(Se2S6)(I2) in C2/c, no. 15 by r2SCAN+rVV10 -> formation energy ΔEcp relative to the most competing phases 36 meV/atom
RhPd2H5 in P3m1, no. 156 by r2SCAN meta-GGA -> QTAIM atomic charge q(H) -0.13 e
MnO in Pmmn, no. 59 by r2SCAN+U -> V/N 14.2 Å3/atom; vs observed: MnO (Fm-3m): volume 10.98 Å³/atom (diffraction)
double perovskite NaBa2ReO6 by r2SCAN+rVV10 -> V/N 14.1 Å3/atom; vs observed: volume 14.18 Å³/atom (diffraction)